Compound  Symmetry  Case  Method  Volume [Å³/atom]  expt.
trigonal ReSeTe  #164  -  rVV10  24.2  -
trigonal Al2GaInP4  #156  ordered, space group P3m1, 30% unlike pairs  GGA-PBEsol  21.5  -
orthorhombic MoW3Se8  #25  biaxial ε_∥ = -1.5%, (010) plane  GFN1-xTB (tight binding)  18.6  -
tetragonal RuCoSi2  #99  -  PET-MAD-S 1.6 (machine-learned potential)  12.0  -
monoclinic CuKH2O2  #5  -  PBEsol+D3(BJ)  12.7  -
trigonal GaScCu2O4  #164  -  GGA-PBE  12.2  -
tetragonal TiHfSi2O8  #119  biaxial ε_∥ = +2.4%, (001) plane  PET-OMat-S (machine-learned potential)  10.9  -
hexagonal Pb2Ag2ZrCa  #189  at a pressure of 6 GPa  GGA-PBE  22.5  -
WC-type niobium nitride  -  biaxial ε_∥ = +0.75%, (11-20) plane  GGA-PBE  11.0  unstrained NbN (P-6m2): volume = 10.44 Å³/atom (diffraction)
CuMnSb  I-4m2  +1% biaxial strain in the (100) plane  GGA-PBE  19.0  -
monoclinic V2W2Ge3Si5  #6  -  SevenNet-0 (machine-learned potential)  13.9  -
hexagonal ZrY2Ba  #187  uniaxial [1-100] strain of +0.5%  PET-MAD-S 1.6 (machine-learned potential)  34.1  -
tetragonal Pb4CsAs3  #123  -  LDA  31.5  -
SnSiGe2  R3m  -  LAK  26.2  -
orthorhombic TaNb2GeO8  #25  -  PET-MAD-S 1.6 (machine-learned potential)  10.8  -
rhombohedral GaIn2AlO6  #146  -  GGA-PBE  11.0  -